Computed values

ScNi (#221) was studied in DFT (PBEsol), where its volume equals 15 Å³/atom. Measurements on it find a volume of 15.94 Å³/atom (diffraction).
Within DFT (PBEsol), ScSe (P63/mmc) is found to have a volume of 20 Å³/atom. In experiments on ScSe (Fm-3m), the volume is 20.09 Å³/atom (diffraction).
MgK2ZnH2F4 (#139) was studied in DFT-LDA, where its volume equals 12 Å³/atom.
Within PET-OMat-S+D3(BJ) (machine-learned potential), As3PTe6 (#6) is found to have a volume of 27 Å³/atom.
Within vdW-DF2, LaSc3 (P-6m2) is found to have a volume of 29 Å³/atom.
Within PET-OMat-S (machine-learned potential), rocksalt InP is found to have a volume of 21 Å³/atom. As measured, InP (F-43m) has a volume of 25.27 Å³/atom (diffraction).
Within SevenNet-0 (machine-learned potential), Cu2CoBr4 (#121) is found to have a volume of 26 Å³/atom.
Within BLYP+D3, In4GaP3Sb2 (#160) (ε_biax = +1.6% in the (11-20) plane) is found to have a volume of 31 Å³/atom.
W2RuPt (#123) was studied in SOGGA, where its volume equals 15 Å³/atom.
Within HSE12, TiPdSn (P63/mmc) is found to have a volume of 17 Å³/atom.
Within DFT (PBEsol), CuSi2P3 (#8) is found to have a volume of 18 Å³/atom.
Within PET-OMat-S (machine-learned potential), CdSiBi2 (I-42d) (-1% uniaxial strain along [100]) is found to have a volume of 35 Å³/atom.
Within DFT-LDA, MnZn3O4 (#215) is found to have a volume of 12 Å³/atom.
Within vdW-DF2, Y4Au3Li (P4/mmm) is found to have a volume of 25 Å³/atom.
V3Mo5 (P4/mmm) was studied in DFT (PBEsol), where its volume equals 14 Å³/atom.
Hg2Zn5STe6 (R3m) was studied in PET-OMat-S (machine-learned potential), where its volume equals 30 Å³/atom.